According to r2SCAN, RhPdO2 [R-3m] has a lattice constant a of 3.040 Å, a lattice constant c of 18.11 Å, a density of 8.298 g/cm³, a mean distance to the nearest neighbour of 2.006 Å, a shortest distance from Pd to its first shell of neighbours of 1.998 Å and a longest distance from Pd to its first shell of neighbours of 1.998 Å. When it is measured, a = 3.025 Å (single crystal, 295 K, single-crystal X-ray diffraction).

At the r2SCAN level, Sr₄MgZn₃ [P4/mmm, No. 123] shows a lattice constant a of 5.527 Å, a lattice constant c of 8.107 Å, a density of 3.828 g/cm³ and a mean distance to the nearest neighbour of 3.399 Å.